Computed values

[PBEsol] VO₂(R), under uniaxial strain of -1.2% in the [110] direction: V/N = 9.6 A^3/atom; vs lab value: unstrained VO2 (P42/mnm): volume 9.77 Å³/atom (diffraction)
[HSE06] LiLa2NbO6 (P21/c), +2.4% biaxial strain in the (001) plane, other dimensions held: calculated band-gap energy = 5.11 eV
[r2SCAN+rVV10] RbAuF4 (P4/mmm), on the lattice of CsAuF4: average DOS within approximately ±0.2 eV of the Fermi level = 0.156 states/eV per atom
[HSE12] WRhPd₆ intermetallic (P4/mmm, tetragonal): average DOS within approximately ±0.4 eV of the Fermi level = 0.504 states/eV per atom